Simulation summary

r2SCAN meta-GGA gives a Pd/CdS (0001) Schottky junction an interface energy of 0.612 J/m².

r2SCAN+rVV10 with HSE06 band edges predicts that GeSe (100) deposited on ZrS2 (0001) has a valence offset (film less substrate) of 1.13 eV and a conduction offset (film less substrate) of 0.790 eV.

r2SCAN+rVV10 with HSE06 band edges gives single-layer GaTe in contact with Pd (111) (remark: this method failed a lab check: a barrier's change between two contacts, against spectra) an electron barrier of 0.962 eV and a hole barrier of 1.16 eV.

Measurements on Ni2HfAl (Fm-3m) find a formation enthalpy of -232.8 kJ/mol (high-temperature direct synthesis calorimetry). r2SCAN meta-GGA predicts that Heusler Ni2HfAl (Fm-3m) has a formation energy of -0.64 eV per atom.

r2SCAN+rVV10 predicts that a film of Nb2Se9 (010) on AlAs (110) has a work of separation of 0.632 J/m², a shortest distance across of 2.42 Å and an interface dipole of 0.123 eV.

r2SCAN+rVV10 predicts that Fm-3m Ag(110) on I-42d CuAlSe2(110), fit 3 (remark: this method failed a lab check: work of separation) has a work of separation of 0.845 J/m².

r2SCAN+rVV10 gives a film of CdTe (110) on Cu3NbSe4 (110) a work of separation of 0.533 J/m², a shortest distance across of 2.46 Å and an interface dipole of 0.212 eV.

r2SCAN+rVV10 gives a film of rock-salt NbN (100) on body-centered cubic W (110), fit 2 a work of separation of 3.62 J/m², a shortest distance across of 2.16 Å and a contact potential of -1.91 eV.

r2SCAN meta-GGA predicts that LaMnSi2 (lanthanum manganese silicide) (Cmcm) has an energy given off on taking up solid Al of 0.27 eV per Al atom and a mass that the first step takes up as Al of 21.6 %.

r2SCAN+rVV10 predicts that a film of Cu (111) on CaI2 (0001) (remark: this method failed a lab check: work of separation) has a work of separation of 0.362 J/m².

r2SCAN+rVV10 predicts that a film of Sr2SnS4 (100) on CuGaS2 (110) has a work of separation of 0.699 J/m², a shortest distance across of 2.30 Å and an interface dipole of -1.61 eV.

HSE06+SOC gives GaAs0.3125P0.625Sb0.0625/Al0.75Ga0.25P0.5625Sb0.4375 on In0.375Al0.625P(001) an electron barrier from the first layer into the second of -0.224 eV, a hole barrier from the first layer into the second of -0.227 eV, a calculated first layer's gap of 1.68 eV and a calculated second layer's gap of 1.23 eV.

r2SCAN+rVV10 with HSE06 band edges predicts that Fm-3m TiN(100) on Pm-3m LaAlO3(110) (remark: this method failed a lab check: a barrier's change between two metals on one substrate) has an electron barrier of 0.510 eV and a hole barrier of 4.36 eV.

r2SCAN+rVV10 predicts that I41/a SrZnF4(001) on I4/mmm Ca2ZnN2(001) has a work of separation of 1.02 J/m², a shortest distance across of 1.93 Å and an interface dipole of 0.825 eV.

r2SCAN+rVV10 predicts that a film of hexagonal CdS (0001)A on Sb2Te3 (0001) has a work of separation of 0.176 J/m², a shortest distance across of 2.44 Å and an interface dipole of 0.304 eV.

r2SCAN+rVV10 gives a film of LaSF (101) on cubic SrZrO3 (100), fit 3 a work of separation of 1.48 J/m², a shortest distance across of 2.24 Å and an interface dipole of 1.63 eV.

r2SCAN+rVV10 gives a film of Al (100) on ZrGe2 (021) a work of separation of 1.75 J/m², a shortest distance across of 2.39 Å and a contact potential of -0.343 eV.

r2SCAN+rVV10 predicts that a film of V2C (010) on Pd3B (110) has a work of separation of 4.51 J/m², a shortest distance across of 1.55 Å and a contact potential of -1.21 eV.

r2SCAN meta-GGA predicts that Sc5Ti3N8 (scandium titanium nitride) (R-3m) has a formation energy of -2.09 eV per atom.

HSE06 with r2SCAN's spin-orbit shift gives a LaOBr/HfS2 van der Waals heterostructure a calculated lower sheet's gap of 2.01 eV and a calculated upper sheet's gap of 5.54 eV.

r2SCAN+rVV10 gives single-layer TiS3 in contact with NiAl (110) a unrelaxed work of separation of 0.833 J/m², a spacing of 2.51 Å, a work function of the contact of 4.88 eV and a change of vacuum level on adding the sheet of -0.00924 eV.

r2SCAN+rVV10 with HSE06 band edges gives Fm-3m ZrO2(110) on F-43m NbFeSb(110) a valence offset (film less substrate) of -3.18 eV and a conduction offset (film less substrate) of 0.555 eV.

r2SCAN+rVV10 gives a film of fcc Co (110) on Al (110), fit 4 a work of separation of 3.61 J/m², a shortest distance across of 2.42 Å and a contact potential of 0.448 eV.

HSE06+SOC gives the Mg0.9375Cd0.0625Se/In0.5625Al0.4375As0.9375P0.0625 heterojunction (substrate: Mg0.9375Cd0.0625Se(110)) a hole barrier from the first layer into the second of -1.58 eV, a calculated first layer's gap of 3.33 eV and a calculated second layer's gap of 1.20 eV.